DFT results

## TaTeSe, sheet
LDA results
DOS within ~0.2 eV of EF: 0.910 states/eV per atom

## Sr2ZrTiO6 in P4/mmm, at 10 GPa
PBE results
unit-cell parameter a: 5.622 Å
lattice constant c: 4.009 Å
calculated density: 5.379 g/cm^3
mean distance to the closest neighbouring atom: 2.126 Å
shortest Zr–X distance (X in the first shell): 2.004 Å
longest Zr bond length in the first coordination shell: 2.050 Å

## Ga₃AlAs₃Bi in Amm2, #38
r2SCAN+D4 results
average volume per atom: 25 A^3/atom

## B2 ScAl, on the lattice of ScPt
PBE results
B0: 100 GPa

## CdGa2O4 in R3m, +4.5% shear strain between [1-100] and [0001]
PBEsol results
conduction-band effective mass: 0.21 m_e

## MgAg₄Cd₂Sn in R-3m, #166
MACE-MPA-0 (machine-learned potential) results
ΔHf: -0.1 eV atom⁻¹

## h-BN in P6₃/mmc, #194, +2% uniaxial strain along [1-100]
GW (G0W0 from PBE) results
calculated band gap: 5.0 eV
lab value: unstrained BN (hexagonal, P63/mmc): band gap 6.4 eV (approximate)

## Ru₂RhPt in P3m1, #156, -1.2% uniaxial strain along [1-100]
PBE results
remark: doubtful: the k-mesh, or the interpolation on it, may be too coarse
DOS within ~0.2 eV of EF: 1.214 states/eV per atom

## Ba₄Mg₃CoF₁₆ in Cm, #8
r²SCAN results
largest local spin magnetic moment μ_spin: 2.770 μ_B

## IrCo₃ in P-6m2, #187
r²SCAN results
DOS within ~0.4 eV of EF: 0.867 states/eV per atom
largest local spin magnetic moment μ_spin: 1.892 μ_B

## cubic LaCoO₃, at 6 GPa
r²SCAN results
DOS within ~0.2 eV of EF: 0.710 states/eV per atom
spin polarization near the Fermi level: -77.06 %
largest local spin magnetic moment μ_spin: 1.307 μ_B

## AsFeO₃ in R3m, #160, +2.25% shear strain between [1-100] and [0001]
PBE results
hole conductivity effective mass (directional harmonic mean): 1.400 m_e
largest local spin magnetic moment μ_spin: 3.759 μ_B
strain energy: 0.188 meV per atom
tangential stress: 0.191 GPa

## zinc blende CdSe in F-43m, #216
HSE06@PBE results
calculated band gap: 1.3 eV
lab value: band gap 1.7 eV (sphalerite, 300 K, direct)

## CdF₂, free-standing 2D crystal, +0.8% uniaxial strain along a shortest lattice vector
r²SCAN results
lowest q = 0 optical phonon frequency ν_opt (minus sign if imaginary): 256.0 cm-1

## Al2PCl in R-3m
PBE results
calculated band gap: 0.0 eV

## γ-CuI in F-43m, #216, at 4 GPa
PBEsol+U results
calculated direct band gap: 1.876 eV
lab value: CuI (F-43m) at ambient pressure: band gap 3.1 eV (approximate value)

## TiSi₂O₆ in C2, #5
WC results
hole conductivity effective mass (directional harmonic mean): 2.647 m_e

## LiNbO3-type ZnGeO₃
HSE06@PBE results
calculated band gap: 3.1 eV

## BaSrHfTiO₆ in Cm, #8, +2% uniaxial strain along [001]
PBE results
remark: doubtful: the reference from which the result counts may be unsound
strain energy: 3.429 meV per atom

## BaAg2Pb in R-3m
PET-OMat-S (machine-learned potential) results
B0: 31 GPa

## Hf₃ZrO₈ in Amm2, #38, -0.5% uniaxial strain along [001]
PBE results
unit-cell parameter a: 3.600 Å
lattice parameter b: 7.196 Å
lattice constant c: 10.43 Å
calculated density: 9.276 g/cm^3
mean distance to the closest neighbouring atom: 2.068 Å
shortest O–X distance (X in the first shell): 2.064 Å

## Mg₃ZnO₄ in P4/mmm, #123
PBE+D3 results
remark: doubtful: it includes the strain energy of another functional's geometry
ΔE relative to P3m1: -67.52 meV per atom

## YScO₃ in P6₃/mmc, #194, +2.4% biaxial strain in the (10-10) plane
PBE results
lattice constant c: 12.66 Å
calculated density: 4.300 g/cm^3
mean distance to the closest neighbouring atom: 2.122 Å
shortest O–X distance (X in the first shell): 2.052 Å
longest O bond length in the first coordination shell: 2.337 Å
relative change in the (10-10) interplanar spacing: -2.145 %
lab value: unstrained YScO3 (perovskite, Pnma): density 4.931 g/cm³ (from unit-cell volume)

## Cs₂GeCl₃I₃ in R3m, #160, +0.75% uniaxial strain along [0001]
PBEsol results
strain energy: -0.011 meV per atom
uniaxial stress σ (positive in tension): 0.119 GPa

## Sn₄As₃ in R-3m, #166
PBEsol results
average volume per atom: 25 A^3/atom
lab value: volume 24.76 Å³/atom (diffraction)

## Fe3CoNi8 in P2/m, +1.5% biaxial strain in the (010) plane
PBE results
calculated band gap: 0.0 eV

## CuGaPCl in R3m, #160, +4.5% uniaxial strain along [0001]
PBEsol results
strain energy: 10.90 meV per atom
uniaxial stress σ (positive in tension): 3.950 GPa

## HfNbGa4 in Pmmm
PET-OMat-S (machine-learned potential) results
average volume per atom: 17 A^3/atom

## CrTiHfN₃ in Imm2, #44, +1% biaxial strain in the (001) plane
BLYP results
DOS within ~0.2 eV of EF: 0.380 states/eV per atom
spin polarization near the Fermi level: -20.81 %
largest local spin magnetic moment μ_spin: 2.205 μ_B

## ZnWO4 in P2/c, +2% biaxial strain in the (100) plane
PBE results
conduction-band effective mass: 1.33 m_e

## rock-salt LaSb in Fm-3m
PBE results
DOS within ~0.2 eV of EF: 0.134 states/eV per atom
GH: 30.31 GPa
aggregate Young's modulus Y (VRH): 76.48 GPa
C11: 130.4 GPa
C12: 14.97 GPa
C44: 19.10 GPa

## HoCrSi₂O₇ in Cmme, #67
PBE+U results
unit-cell parameter a: 7.705 Å
lattice parameter b: 13.43 Å
lattice constant c: 4.570 Å